{"compound": "rhombohedral CdZn4Se4Te", "space_group": "R3m", "method": "PBEsol", "lowest optical phonon at the zone centre (negative if imaginary) [cm⁻¹]": 24.68}
{"compound": "orthorhombic ordered Mg0.25Zn0.75S", "space_group": "Pmm2", "system": "In substituting for Mg (InMg), 1 out of 4", "observed": "Mg0.25Zn0.75S (alloy, P63mc): band gap 3.95 eV (film, 300 K, optical transmission)", "method": "WC", "calculated widest gap near the Fermi level [eV]": 1.848, "calculated gap between filled and empty levels [eV]": 0.000}